Task: estimate the HSE06 result for K2CO3 [P6_3/mcm].
Answer: calculated Eg^dir 6.023 eV

Task: estimate the DD-RSH-CAM result for SrBaAsI [R3m] (+1.6% biaxial strain in the (11-20) plane).
Answer: calculated Eg^dir 2.578 eV

Q: What does r2SCAN give for SrH2S2 [P-3m1]?
A: The calculated Eg^dir is 4.278 eV.

Q: What does LDA give for Zn2MgS3 [P3m1] (+1% biaxial strain in the (0001) plane, other dimensions held)?
A: The calculated Eg^dir is 2.406 eV.

Q: What does r2SCAN+D3(BJ) give for TiSnSe4 [P-3m1]?
A: The calculated Eg^dir is 0.424 eV.

Q: What does HSE06 give for AuLuO2 [P6_3/mmc]?
A: The calculated Eg^dir is 3.579 eV, the Voigt–Reuss–Hill shear modulus is 36.37 GPa, the Young's modulus (Voigt–Reuss–Hill average) is 99.79 GPa, the C11 is 189.4 GPa, the C12 is 64.62 GPa and the C13 is 99.27 GPa.

Q: What does HSE06 give for ZnGeO3 [Amm2] (+2.4% uniaxial strain along [010], other dimensions held)?
A: The calculated Eg^dir is 3.301 eV.

Task: estimate the GW (G₀W₀@r2SCAN) result for Al3InP2Sb2 [Cm].
Answer: calculated Eg^dir 1.903 eV

Task: estimate the WC result for CdZnLa2Cs2Te6 [Amm2].
Answer: calculated Eg^dir 1.648 eV

Q: What does HSE06 give for Si2CSn [Fmm2] (+1.5% biaxial strain in the (010) plane)?
A: The calculated Eg^dir is 0.381 eV, the elastic strain energy is 6.287 meV/atom and the half-trace of the in-plane stress tensor (compression negative) is 3.512 GPa.

Task: estimate the r2SCAN50 result for Al2GaBAs4 [P3m1].
Answer: calculated Eg^dir 2.908 eV

Q: What does HSE06 give for Ga6As5Sb [Pmm2]?
A: The calculated Eg^dir is 0.972 eV.

Q: What does rVV10 give for InGa3Te3S [P3m1] (+1% biaxial strain in the (0001) plane)?
A: The calculated Eg^dir is 0.219 eV.

Q: What does AM05 give for Al4N3P [Cm] (+1.5% shear strain between [010] and [100])?
A: The calculated Eg^dir is 0.396 eV.

Q: What does LDA give for InSbSSe2 [P3m1] (+3% shear strain between [11-20] and [1-100])?
A: The calculated Eg^dir is 0.490 eV.

Task: estimate the B3LYP result for GeSiC2 [R3m] (+1% uniaxial strain along [0001]).
Answer: calculated Eg^dir 3.597 eV

Q: What does HSE06 give for BiAlO3 [C2/m] (+1% biaxial strain in the (001) plane)?
A: The calculated Eg^dir is 4.348 eV, the elastic strain energy is 1.303 meV/atom and the half-trace of the in-plane stress tensor (compression negative) is 1.732 GPa.

Task: estimate the N12-SX result for ZnCdMgS3 [P6_3mc].
Answer: calculated Eg^dir 3.036 eV

Q: What does PBEsol+D3(BJ) give for SnO2 [Cc]?
A: The calculated Eg^dir is 2.349 eV.
Experiment gives SnO2 (P42/mnm) a band gap of 3.6 eV (bulk).

Q: What does HISS give for Zn3Cd2SSe4 [R3m] (-4.5% biaxial strain in the (11-20) plane, other dimensions held)?
A: The calculated Eg^dir is 2.521 eV, the elastic strain energy is 49.99 meV/atom and the half-trace of the in-plane stress tensor (compression negative) is -7.993 GPa.

Task: estimate the DSH result for AlInN2 [P3m1] (+1.5% uniaxial strain along [0001]).
Answer: calculated Eg^dir 1.708 eV
In the lab, Al0.5In0.5N (alloy, wurtzite, P63mc) shows an optical gap of 2.56 eV (film, sputtered on sapphire, degenerate n-type 10^20-10^21 cm-3, Burstein-Moss shifted).

Q: What does HSE06+D3(BJ) give for Pb2MgI6 [C2/m] (-1.5% uniaxial strain along [010])?
A: The calculated Eg^dir is 3.221 eV, the elastic strain energy is 0.751 meV/atom and the uniaxial stress (tension positive) is -0.416 GPa.

Task: estimate the GW (G₀W₀@PBEsol) result for TaSc2LiO6 [R3] (+2.25% biaxial strain in the (0001) plane, other dimensions held).
Answer: calculated Eg^dir 6.242 eV

Task: estimate the r2SCAN result for B3N2P [Imm2] (+2.4% biaxial strain in the (100) plane).
Answer: calculated Eg^dir 0.836 eV

Q: What does PBEsol give for CaAgAsS4 [I-4]?
A: The calculated Eg^dir is 1.728 eV.

Task: estimate the DD-r2SCANH result for perovskite TaKO3 (-2% uniaxial strain along [111]).
Answer: calculated Eg^dir 4.748 eV
Measurements on unstrained TaKO3 (Pm-3m) find a smallest direct gap of 4.35 eV (single crystal, spectroscopic ellipsometry).

Task: estimate the TASK result for Pb3As4 [P-43m] (remark: doubtful: the gap is so narrow that the bands may be crossed or inverted).
Answer: calculated Eg^dir 0.145 eV

Task: estimate the HSE06 result for TaLaBa2Se6 [R-3].
Answer: calculated Eg^dir 1.464 eV

Q: What does BLYP+D3 give for CdSb-type ZnAs (at 12 GPa) (remark: doubtful)?
A: The calculated Eg^dir is 1.196 eV.

Task: estimate the optPBE-vdW result for Ga2Te2BrI [Cm] (on the lattice of Al2Te2BrI).
Answer: calculated Eg^dir 0.897 eV

Task: estimate the evGW0@PBEsol result for wurtzite InP [P6_3mc] (-1.5% biaxial strain in the (10-10) plane).
Answer: calculated Eg^dir 1.337 eV
As measured, InP (P63mc) has a band gap of 1.42 eV (nanostructure, 300 K, photoluminescence).

Task: estimate the HSE06 result for MgSr5O6 [C2/m].
Answer: calculated Eg^dir 4.965 eV